formula & space group & case & method & result & observed \\
\hline
copper & Im-3m & at 2 GPa & PET-OMat-S (machine-learned potential) & volume 11.7 Å³ per atom & Cu (Fm-3m) at ambient pressure: volume = 11.50 Å³/atom (diffraction) \\
S2 Sc1 Sr1 & P4/mmm & - & MVS & density of states within about 0.4 eV of the Fermi level 0.462 states/eV per atom & - \\
Mo2 Ta1 & Fd-3m & - & PBEsol & lowest optical phonon at the zone centre (negative if imaginary) 108.4 cm⁻¹ & - \\
monoclinic aluminum niobate & C2/m & +1.6% uniaxial strain along [010] & PET-OMat-S (machine-learned potential) & energy relative to the unstrained cell 2.254 meV/atom; uniaxial stress, positive in tension 3.776 GPa & - \\